We ran RPBE//rev-vdW-DF2 on monoclinic CuF₂ in P2₁/c (remark: not checked against measurements; open d shells are described poorly without a U) and found that its enthalpy of formation is -1.44 eV/atom. As measured, it has a formation enthalpy of -131.2 kcal/mol (298 K).
When TiSi₂ in Cmcm is calculated with PBEsol on rescaled r²SCAN geometries, the enthalpy of formation is -0.67 eV/atom. Experimentally, TiSi2 (Fddd) has a formation enthalpy of -170 kJ/mol (give or take 0.029, by high-temperature calorimetry).
We ran optB88-vdW//rev-vdW-DF2 on Ti3O in P-31c (remark: not checked against measurements) and found that its enthalpy of formation is -1.52 eV/atom.
When ScCl in R3̄m is calculated with optB88-vdW//rev-vdW-DF2 (remark: not checked against measurements; open d shells are described poorly without a U), the enthalpy of formation is -1.64 eV/atom.
We ran optB88-vdW//rev-vdW-DF2 on O3-NiO₂ (remark: not checked against measurements) and found that its enthalpy of formation is -0.87 eV/atom.
We ran RPBE//rev-vdW-DF2 on Ti₇P₄ in C2/m (remark: not checked against measurements) and found that its enthalpy of formation (from solid Ti and black phosphorus) is -1.12 eV/atom.
When Ta₂AlC in P6₃/mmc is calculated with r²SCAN+rVV10 on rescaled r²SCAN geometries, the enthalpy of formation is -0.61 eV/atom.
We ran r²SCAN+rVV10//rev-vdW-DF2 on FeSi-type CoSi and found that its enthalpy of formation is -0.51 eV/atom. Experiment gives it a formation enthalpy of -100 kJ/mol (298 K).
When TaN in P6̄2m is calculated with PBEsol on r²SCAN geometries, the enthalpy of formation is -1.34 eV/atom. In the lab, TaN (phase not stated) shows a formation enthalpy of -252.3 kJ/mol (298 K).
We ran RPBE//rev-vdW-DF2 on PdP₃ in Im3̄ (remark: not checked against measurements; counts from a falsely ferromagnetic state of an element) and found that its enthalpy of formation (from solid Pd and black phosphorus) is -0.28 eV/atom.
When beta-MoB₂ is calculated with optB88-vdW//rev-vdW-DF2 (remark: not checked against measurements), the enthalpy of formation is -0.41 eV/atom. Experiment gives MoB2 (hexagonal, P6/mmm) a formation enthalpy of -96.2 kJ/mol, or -0.332 eV/atom (298 K).
When C40 VSi₂ in P6₂22 is calculated with RPBE//rev-vdW-DF2, the enthalpy of formation is -0.45 eV/atom. Experiment gives it a formation enthalpy of -122.2 kJ/mol (hexagonal, 298 K).
We ran rev-vdW-DF2 on Ru4Al13 in C2/m and found that its enthalpy of formation is -0.51 eV/atom.
When NiAl in Pm3̄m is calculated with RPBE on rescaled r²SCAN geometries, the enthalpy of formation is -0.64 eV/atom. Experiment gives it a formation enthalpy of -120 kJ/mol, or -0.61 eV/atom (B2).
We ran r²SCAN+rVV10//rev-vdW-DF2 on A15 V₃Al (remark: has imaginary modes) and found that its enthalpy of formation is -0.17 eV/atom.
When ScZn2 in P63/mmc is calculated with RPBE//rev-vdW-DF2 (remark: not checked against measurements), the enthalpy of formation is -0.33 eV/atom.
When Ti₂AlC in P6₃/mmc is calculated with optB86b-vdW on r²SCAN geometries, the enthalpy of formation (against diamond) is -0.77 eV/atom.
We ran r²SCAN+rVV10//rev-vdW-DF2 on hexagonal HfB₂ (remark: not checked against measurements) and found that its enthalpy of formation is -1.10 eV/atom. In the lab, it shows a formation enthalpy of -323.3 kJ/mol (298 K, Langmuir evaporation near 2600 K).
We ran rev-vdW-DF2 on ReO3-type TiF₃ (remark: not checked against measurements; open d shells are described poorly without a U) and found that its enthalpy of formation is -3.43 eV/atom. Measurements on TiF3 (R-3c) find a formation enthalpy of -1435.5 kJ/mol (298.15 K).
We ran optB86b-vdW on r²SCAN geometries on TiN in Fm3̄m and found that its enthalpy of formation is -1.94 eV/atom. Measurements on TiN (Fm-3m) find a formation enthalpy of -336 kJ/mol (NaCl type, 298 K).
We ran optB88-vdW//rev-vdW-DF2 on Zr₇P₄ in C2/m (remark: not checked against measurements) and found that its enthalpy of formation (from solid Zr and black phosphorus) is -1.20 eV/atom.
When D022 Al₃Ta is calculated with r²SCAN+rVV10//rev-vdW-DF2, the enthalpy of formation is -0.37 eV/atom. As measured, it has a formation enthalpy of -26.1 kcal/mol (298 K).
We ran r²SCAN on TiAl in P4/mmm (remark: run without spin, though r2SCAN would give the crystal moments) and found that its enthalpy of formation is -0.45 eV/atom. When TiAl (δ) is measured, the formation enthalpy is -0.383 eV/atom.
When Ni3N in P6322 is calculated with rev-vdW-DF2 (remark: not checked against measurements), the enthalpy of formation is -0.02 eV/atom.
When MoP4 in C2/c is calculated with rev-vdW-DF2 (remark: not checked against measurements), the enthalpy of formation (from solid Mo and black phosphorus) is -0.36 eV/atom.
We ran RPBE on rescaled r²SCAN geometries on Ni3Al in Pm-3m (remark: run without spin, though r2SCAN would give the crystal moments) and found that its enthalpy of formation is -0.42 eV/atom. As measured, it has a formation enthalpy of -36.6 kcal/mol (L1_2).
When Ta3N5 in Cmcm is calculated with optB88-vdW//rev-vdW-DF2 (remark: not checked against measurements), the enthalpy of formation is -1.23 eV/atom. Measurements on it find a formation enthalpy of -849.8 kJ/mol, or -1.101 eV/atom (powder, high-temperature oxide melt drop solution calorimetry).
When Ni₃Al₄ in Ia3̄d is calculated with optB88-vdW//rev-vdW-DF2, the enthalpy of formation is -0.65 eV/atom.
When B82-Zr₂Al is calculated with RPBE//rev-vdW-DF2, the enthalpy of formation is -0.36 eV/atom.
When Ta₅N₆ in P6₃/mcm is calculated with optB88-vdW//rev-vdW-DF2 (remark: not checked against measurements), the enthalpy of formation is -1.30 eV/atom.
We ran rev-vdW-DF2 on B2 IrAl and found that its enthalpy of formation is -0.93 eV/atom. In experiments on it, the formation enthalpy is -185 kJ/mol (give or take 0.018, by direct synthesis calorimetry).
When Pd₂Zn in Pnma is calculated with r²SCAN+rVV10//rev-vdW-DF2 (remark: not checked against measurements; counts from a falsely ferromagnetic state of an element), the enthalpy of formation is -0.48 eV/atom.